formula  space group  system  lab value  theory  remark  result
WPO₅  Pnma, orthorhombic  -0.5% biaxial strain in the (001) plane  unstrained WPO5 (Pna21): volume = 13.67 Å³/atom (diffraction)  PET-OMAD-S (machine-learned potential)  -  volume 14.1 Å³ per atom
La₂MnAlO₆  P4/mmm, tetragonal  -  -  PBEsol  -  formation energy -3.06 eV per atom
ScYAl₂O₆  R3, rhombohedral  -  -  PBE  -  density 4.340 g/cm³; mean distance to the nearest neighbour 1.961 Å; lattice constant a 5.170 Å; lattice constant c 14.07 Å; mean distance from the Y site to its 6 nearest neighbours 2.301 Å
Mg6Zn2CN  P4/mmm  -  -  PBE  -  formation energy -0.07 eV per atom
MgCd2ZnO4  Pm  +5.4% shear strain between [100] and [010]  -  r²SCAN  -  mean distance to the nearest neighbour 2.026 Å; shortest distance from Mg to its first shell of neighbours 1.955 Å; longest distance from Mg to its first shell of neighbours 1.993 Å
Bi₃Te₂Se  P3̄m1, trigonal  -  -  PET-OMat-S+D3(BJ) (machine-learned potential)  -  formation energy -0.22 eV per atom
Mn3AuZn2  Cmmm  -  -  PBEsol  -  density of states within about 0.2 eV of the Fermi level 0.857 states/eV per atom; spin polarisation near the Fermi level -56.69 %; largest spin moment on one atom 3.172 μB
magnesium metagermanate  C2/m, monoclinic  -  -  WC  -  hole mass (harmonic mean over directions) 2.928 m_e
AgCuIn₂  Pmmm, orthorhombic  -  -  PBEsol  -  formation energy 0.08 eV per atom
L10 NiFe  -  -  -  PBE  without LO-TO splitting  highest zone-center phonon frequency 286 cm⁻¹
Y₃LuO₆  R3, rhombohedral  +1.2% biaxial strain in the (0001) plane  -  MACE-MPA-0 (machine-learned potential)  -  energy relative to the unstrained cell 3.832 meV/atom; mean in-plane stress, positive in tension 3.482 GPa
Ni2AsBr  P-6m2  at 15 GPa  -  WC  -  density of states within about 0.2 eV of the Fermi level 0.494 states/eV per atom; mean Fermi velocity 4.261 10⁵ m/s
tin diselenide  -  two-dimensional (2D) nanosheet  -  PBEsol  -  ionization potential 5.98 eV
PtPd₂NiSi₄  Pm, monoclinic  +2% biaxial strain in the (001) plane  -  PBEsol  -  density of states within about 0.2 eV of the Fermi level 0.244 states/eV per atom
HgZnSe₂  P3m1, trigonal  -  -  Stillinger-Weber (force field)  -  lowest optical phonon at the zone centre (negative if imaginary) 23.35 cm⁻¹
Sc₃PO₇  R3m, rhombohedral  -  -  MACE-MPA-0 (machine-learned potential)  -  lowest optical phonon at the zone centre (negative if imaginary) 47.23 cm⁻¹